Calculations on Al1 Cu1 (space group Pm) with EAM (force field) yield a volume per atom of 14.5 A^3/atom. Experiment gives Al1 Cu1 (C2/m) a volume of 14.03 Å³/atom (diffraction). Calculations on isokite (CaMgPO4F) with DFT-HSE06 yield a ΔEf of -3.10 eV atom⁻¹. Calculations on Ga3 In1 N4 (space group Pmm2) with DFT-PBEsol yield a volume per atom of 12.3 A^3/atom. Calculations on Br6 K1 Sr2 Tl1 (space group R3) with PET-MAD-S 1.6 (machine-learned potential) (remark: without LO-TO splitting) yield an ω_max(Γ) of 150 1/cm. Calculations on KTaO3 (potassium tantalate) (space group Pm-3m) with DFT-PBEsol yield a volume per atom of 12.7 A^3/atom. When KTaO3 (Pm-3m) is measured, the volume is 12.69 Å³/atom (298 K, diffraction). With revTPSS, we obtain for C1 O1 Ti2 (space group R3m) a volume per atom of 10.0 A^3/atom. Calculations on Hf2 Y1 (space group R-3m) with HISS+SOC yield a volume per atom of 25.8 A^3/atom. Calculations on ZrTe (zirconium monotelluride) (space group P4/nmm) (-1.2% biaxial strain in the (001) plane) with HSE06+D3(BJ) yield a volume per atom of 22.3 A^3/atom. As measured, unstrained ZrTe (P-6m2) has a volume of 23.68 Å³/atom (diffraction).